Task: estimate the CHGNet 0.3.0 (machine-learned potential) result for cubic BaCeO₃.
Answer: volume 17.9 Å³/atom
In the lab, BaCeO3 (Pnma) shows a volume of 17.02 Å³/atom (298 K, diffraction).

Task: estimate the HSE06@PBE result for CdGa₂O₄ spinel (-0.5% biaxial strain in the (001) plane).
Answer: calculated band gap 3.28 eV
As measured, unstrained CdGa2O4 (Fd-3m) has a band gap of 3.5 eV (powder, diffuse reflectance).

Task: estimate the LDA result for BiLiO₃ in R3̄ (on the lattice of LiNbO3) (remark: doubtful).
Answer: hole mass (harmonic mean over directions) 2.676 m_e

Q: What does PBEsol give for RhTe₂ in Pnnm?
A: The volume is 23.4 Å³/atom.
When RhTe2 (Pa-3) is measured, the volume is 22.27 Å³/atom (diffraction).

Task: estimate the PBEsol result for ZnTe in F-43m.
Answer: volume 27.8 Å³/atom
When it is measured, the volume is 28.22 Å³/atom (diffraction).

Q: What does revPBE give for a free-standing 2D crystal of Al₂SSe (remark: without LO-TO splitting)?
A: The highest zone-center phonon is 461 cm-1.

Q: What does PBE give for Al₃LaPd in I4mm?
A: The lowest optical phonon at the zone centre (negative if imaginary) is 87.34 cm⁻¹.

Q: What does EAM (force field) give for Au₄Fe in R3̄m?
A: The lowest optical phonon at the zone centre (negative if imaginary) is 32.97 cm⁻¹.

Q: What does HSE06@PBE give for monoclinic AlGaO₃ (+1.2% biaxial strain in the (010) plane)?
A: The calculated band gap is 4.59 eV.
In the lab, AlGaO3 (alloy, R-3c) shows a band gap of 6.45 eV (film, XPS energy-loss onset).

Q: What does PBE give for O₃PbZr in P4mm (-1.5% biaxial strain in the (100) plane)?
A: The lattice constant c is 4.254 Å, the density is 7.838 g/cm³, the mean distance to the nearest neighbour is 2.146 Å, the shortest distance from Pb to its first shell of neighbours is 2.568 Å, the longest distance from Pb to its first shell of neighbours is 2.588 Å and the strain normal to the (100) plane is 1.032 %.
In experiments on unstrained O3PbZr (Pbam), the density is 8.3 g/cm³.

Q: What does PET-OMat-S (machine-learned potential) give for L12 Ag₃Mg?
A: The volume is 18.0 Å³/atom.
As measured, Ag3Mg (Pm-3m) has a volume of 17.34 Å³/atom (diffraction).

Q: What does PBEsol give for HfNbO₈Zr₂ in R3̄m (at 5 GPa)?
A: The change in volume is -1.801 %.